First-principles data

BaIrSnO6 (#149) by r²SCAN → highest spin moment of any atom 1.574 μB
Fe3Ni (Pm-3n) by GGA-PBEsol → highest spin moment of any atom 2.549 μB
Fe4Ni (#87) by GGA-PBEsol → highest spin moment of any atom 2.482 μB
LuVPO (#51), +2% equibiaxial strain in (100) by GGA-PBEsol → highest spin moment of any atom 1.644 μB, E_strain 9.266 meV per atom, direction-averaged in-plane stress σ_ip (positive for tension) 4.396 GPa
nickel(II) oxide (#139), parallel (FM) spin order by HSE → highest spin moment of any atom 1.736 μB [measured: NiO (Fm-3m): ordered moment = 1.9 μB (for Ni)]
Cs2FeSe2O6 (#166) by OFR2 → highest spin moment of any atom 3.586 μB
Tl2MnSnTe4 (I-42m), +2% biaxial strain in the (001) plane, other dimensions held by GGA-PBEsol → highest spin moment of any atom 3.992 μB, E_strain 3.751 meV per atom, direction-averaged in-plane stress σ_ip (positive for tension) 1.061 GPa
Fe4STe3 (#99), +3% equibiaxial strain in (001) by HSE → highest spin moment of any atom 3.022 μB
Ba3NiO4 (R-3c), +1% biaxial strain in the (0001) plane by vdW-DF → highest spin moment of any atom 1.260 μB
Cs2MoI3Br3 (#164), -2% equibiaxial strain in (0001) by HSE → highest spin moment of any atom 1.829 μB
Ba2LaRuO6 (#148) by vdW-DF-cx → highest spin moment of any atom 1.877 μB [measured: Ba2LaRuO6 (P-1): ordered moment = 1.96 μB (powder, for Ru, neutron diffraction)]
gallium ferrite (#194), +−+− spin arrangement by r²SCAN → highest spin moment of any atom 4.169 μB, relative energy ΔE (FM start = 0) -1.470 meV per Fe atom [measured: FeGaO3 (Pc2_1n, Pna21): ordered moment = 4.5 μB (for Fe, Fe2 site)]
CoSnF6 (#87), magnetic ordering: ferromagnetic by GGA-PBEsol → highest spin moment of any atom 2.610 μB
Rb2VCl2Br4 (#139), parallel (FM) spin order by sX-LDA → highest spin moment of any atom 1.294 μB
SrV10O15 (#64) by GGA-PBEsol → highest spin moment of any atom 1.302 μB
FrKMnF5 (#47), +1.8% shear, axes [001] and [100] by r²SCAN → highest spin moment of any atom 3.408 μB, E_strain 0.308 meV per atom, σ_shear 0.280 GPa